DFT results

## tetragonal Ti4C3N (P4/mmm)
PET-MAD-S 1.6 (machine-learned potential) results
shear modulus (Hill average): 179.2 GPa
Young's modulus (Hill average): 435.0 GPa
elastic constant C11: 480.4 GPa
elastic constant C12: 161.7 GPa
elastic constant C13: 117.4 GPa
elastic constant C33: 526.5 GPa

## monoclinic Mg2Cd2Se3Te (Cm)
PBEsol results
bulk modulus: 56 GPa

## orthorhombic Ca2Pd2Ag (Immm)
optB88-vdW results
remark: doubtful: it includes the strain energy of another functional's geometry
energy of formation: -0.68 eV per atom

## orthorhombic CaMgSeS (Amm2), uniaxial strain ε = -3.6% along [010]
HSE06 results
longest distance from Ca to its first shell of neighbours: 3.017 Å
mean transverse strain: 0.816 %

## rhombohedral Ti2SiN (R-3m)
PBEsol results
calculated band gap: 0.00 eV

## monoclinic SnCd4Se2Te3 (Cm), lattice fixed to that of SnGe4Se2Te3
HSE06 results
density of states within about 0.2 eV of the Fermi level: 0.117 states/eV per atom

## orthorhombic Ru2PdPtO8 (Immm)
optB86b-vdW results
remark: doubtful: it includes the strain energy of another functional's geometry
energy of formation: -0.95 eV per atom

## tetragonal PtGe (P4/nmm)
r2SCAN+rVV10 results
energy of formation: -0.39 eV per atom
experimental value: PtGe (Pnma): formation enthalpy = -91 kJ/mol (by direct synthesis calorimetry)

## orthorhombic Nb4AsP3 (Pmm2)
PET-MAD-S 1.6 (machine-learned potential) results
lowest optical phonon at the zone centre (negative if imaginary): 81.89 cm⁻¹

## BaAu2Ni (R-3m)
MS-B86bl results
volume: 24.2 Å³ per atom

## Li2Cu (P4/mmm), on the lattice of Ag2Cu
PBEsol results
density of states within about 0.2 eV of the Fermi level: 0.385 states/eV per atom
Drude plasma energy (mean over directions): 6.450 eV
Drude plasma energy (in the basal plane): 6.889 eV
Drude plasma energy (along c): 5.469 eV
resistivity times mean free path, ρλ (mean over directions): 9.968 10⁻¹⁶ Ω m²
resistivity times mean free path, ρλ (in the basal plane): 8.838 10⁻¹⁶ Ω m²

## orthorhombic RuAl7 (Cmmm)
r2SCAN+D3(BJ)+SOC results
calculated band gap: 0.00 eV